Simulation summary

| Crystal | Space group | Case | Functional | Remark | Result | observed |
|---|---|---|---|---|---|---|
| Ru2PtAg | No. 156 | +3% equibiaxial strain in (0001), other strain components zero | r2SCAN meta-GGA | doubtful | energy relative to the unstrained cell 43.62 meV/atom | - |
| Y2LuScO6 | P3m1 | -0.75% biaxial strain in the (0001) plane | GGA-PBE | - | lattice constant a 3.557 Å; lattice constant c 11.67 Å; density 6.409 g/cm³; mean distance to the nearest neighbour 2.212 Å; shortest distance from Y to its first shell of neighbours 2.145 Å; longest distance from Y to its first shell of neighbours 2.583 Å | - |
| ordered InGa0.5Al0.5O3 | No. 146 | 4 GPa | SevenNet-0+D3(BJ) (machine-learned potential) | - | volume 11 Å³ per atom | - |
| SnSi2O6 | C2 | -0.8% biaxial strain in the (001) plane | rigid-ion Morse (force field) | - | energy relative to the unstrained cell 0.366 meV/atom; mean in-plane stress, positive in tension -0.475 GPa | - |
| Mg6AlSn | No. 187 | (11-20) biaxial strain, ε = +2.25% | SevenNet-l3i5 (machine-learned potential) | - | energy relative to the unstrained cell 2.606 meV/atom; mean in-plane stress, positive in tension 0.863 GPa | - |
| NbNO | No. 109 | (001) biaxial strain, ε = +1.5% | PET-MAD-S 1.6 (machine-learned potential) | - | energy relative to the unstrained cell 5.619 meV/atom; mean in-plane stress, positive in tension 4.829 GPa | - |
| lithium tantalate (LiTaO3) | No. 146 | R3 ordered phase, 61% dissimilar pairs | MACE-MPA-0 (machine-learned potential) | - | volume 12 Å³ per atom | LiTaO3 (R3c): volume 10.57 Å³/atom (293 K, diffraction) |
| Fe9Pt2Pd | No. 123 | +4.5% equibiaxial strain in (100), other strain components zero | GGA-PBE | - | net magnetic moment 2.2 μB per atom | - |
| Ta2WCN2 | No. 38 | under uniaxial strain of -1.5% in the [010] direction | r2SCAN+rVV10 | - | theoretical band gap 0.0 eV | - |
| CsCl-type TlI | Pm-3m | - | GGA-PBE | - | volume 39 Å³ per atom | volume 36.99 Å³/atom (diffraction) |
| K2TlSbBr6 | No. 225 | - | GGA-PBE | - | volume 43 Å³ per atom | - |
| zinc silicate (Zn2SiO4) | No. 121 | - | PET-OMat-S (machine-learned potential) | - | elastic constant C44 52.96 GPa; Poisson's ratio (Hill average) 0.339; longitudinal speed of sound in a polycrystal 5.997 km/s; transverse speed of sound in a polycrystal 2.960 km/s; elastic Debye temperature 422.6 K | Zn2SiO4 (willemite, R-3): Debye temperature 815 K (298 K, calorimetric, effective value from heat capacity at room temperature) |